{"formula": "Al4InPAs4", "sg": "R3m, no. 160", "xc": "PBEsol", "V/N [Å³/atom]": 23.4}
{"formula": "Ti2VW3", "sg": "P4/mmm", "xc": "MACE-MPA-0 (machine-learned potential)", "V/N [Å³/atom]": 15.5}
{"formula": "ZnHf4C3", "sg": "P6_3/mmc, no. 194", "xc": "PBEsol", "V/N [Å³/atom]": 14.1}
{"formula": "GaRhMo3V3", "sg": "R3, no. 146", "xc": "PBEsol", "V/N [Å³/atom]": 14.1}
{"formula": "In3Se4", "sg": "R-3m, no. 166", "case": "at 4 GPa", "xc": "r²SCAN+D3(BJ)", "V/N [Å³/atom]": 23.3}
{"formula": "nickel monosilicide", "sg": "C2/m, no. 12", "xc": "HSE06", "V/N [Å³/atom]": 11.8, "observed": "NiSi (Pnma): volume = 12.09 Å³/atom (diffraction)"}
{"formula": "Mg2GeTe4", "sg": "I-42m, no. 121", "xc": "WC", "V/N [Å³/atom]": 33.6}
{"formula": "manganese monotelluride", "sg": "P6_3/mmc, no. 194", "xc": "PBEsol", "remark": "doubtful", "V/N [Å³/atom]": 21.1, "observed": "MnTe (Fm-3m): volume = 26.73 Å³/atom (diffraction)"}
{"formula": "Fr3RbCu4", "sg": "Pmmm", "case": "-0.5% biaxial strain in the (001) plane", "xc": "vdW-DF2", "V/N [Å³/atom]": 44.9}
{"formula": "TaNb2Mo8", "sg": "C2/m", "xc": "SevenNet-l3i5 (machine-learned potential)", "V/N [Å³/atom]": 16.4}
{"formula": "yttrium hexaboride", "sg": "Pm-3m, no. 221", "case": "+1% uniaxial strain along [111]", "xc": "PET-MAD-S 1.6 (machine-learned potential)", "V/N [Å³/atom]": 9.6}
{"formula": "TaSeS", "sg": "P-3m1, no. 164", "xc": "rev-vdW-DF2", "V/N [Å³/atom]": 20.5}
{"formula": "C24H16S2", "sg": "P2_1/c, no. 14", "case": "at 1.5 GPa", "xc": "PET-MAD-S 1.6+D3(BJ) (machine-learned potential)", "V/N [Å³/atom]": 8.8, "observed": "C24H16S2 (P21/c) at ambient pressure: volume = 10.14 Å³/atom (293 K, diffraction)"}
{"formula": "MnSi", "sg": "Pm-3m", "xc": "LDA", "V/N [Å³/atom]": 10.4, "observed": "MnSi (P213): volume = 11.82 Å³/atom (diffraction)"}
{"formula": "Ni3Mo", "sg": "R-3m, no. 166", "xc": "MACE-MPA-0 (machine-learned potential)", "V/N [Å³/atom]": 12.2, "observed": "Ni3Mo (Pmmn): volume = 11.90 Å³/atom (diffraction)"}
{"formula": "Mg3S2Te", "sg": "P-3m1, no. 164", "case": "-2% uniaxial strain along [11-20]", "xc": "PBEsol", "V/N [Å³/atom]": 19.8}
{"formula": "Y4GeBiSe2", "sg": "Imma, no. 74", "xc": "PBEsol", "V/N [Å³/atom]": 25.4}
{"formula": "SnZn2Se4", "sg": "I-4, no. 82", "xc": "r2SCAN", "V/N [Å³/atom]": 25.7}
{"formula": "RuNi3Co3Al", "sg": "R3m", "xc": "PBEsol", "V/N [Å³/atom]": 11.2}
{"formula": "AlRhTa4", "sg": "I422, no. 97", "xc": "r2SCAN", "V/N [Å³/atom]": 17.0}
{"formula": "Ti2Cr2CN3", "sg": "Cmm2", "case": "+0.5% uniaxial strain along [001]", "xc": "r2SCAN", "V/N [Å³/atom]": 9.4}
{"formula": "AlGaIn2P4", "sg": "R3m, no. 160", "xc": "PET-OMAD-S+D3(BJ) (machine-learned potential)", "V/N [Å³/atom]": 22.2}
{"formula": "Pt5Pd4Fe4", "sg": "I4/m, no. 87", "xc": "EAM (force field)", "V/N [Å³/atom]": 13.6}
{"formula": "C26H34N4", "sg": "P-1, no. 2", "case": "at 2 GPa", "xc": "r²SCAN+D3(BJ)", "V/N [Å³/atom]": 7.1, "observed": "C26H34N4 (P-1) at ambient pressure: volume = 8.30 Å³/atom (173 K, diffraction)"}
{"formula": "Zn4SrSb4", "sg": "I4/m, no. 87", "xc": "PET-OMAD-S (machine-learned potential)", "V/N [Å³/atom]": 22.8}
{"formula": "HfBaSb2O8", "sg": "C2/m, no. 12", "case": "-1.5% biaxial strain in the (001) plane", "xc": "PBEsol", "V/N [Å³/atom]": 16.5}
{"formula": "VTi4C2N3", "sg": "R3m, no. 160", "xc": "AM05", "V/N [Å³/atom]": 9.3}
{"formula": "AlAsSSe3", "sg": "P1", "xc": "OFR2", "V/N [Å³/atom]": 25.8}
{"formula": "GaCuSi2O6", "sg": "R3, no. 146", "case": "at 10 GPa", "xc": "r2SCAN", "V/N [Å³/atom]": 8.5}
{"formula": "AlRhRuTi", "sg": "F-43m, no. 216", "case": "-2.4% biaxial strain in the (110) plane", "xc": "r2SCAN", "V/N [Å³/atom]": 13.4}
{"formula": "ordered GeSe0.5Te0.5", "sg": "Cm, no. 8", "xc": "r²SCAN+rVV10", "V/N [Å³/atom]": 27.0}
{"formula": "Zn3HgBe3Te7", "sg": "R3m, no. 160", "xc": "r2SCAN", "V/N [Å³/atom]": 26.9}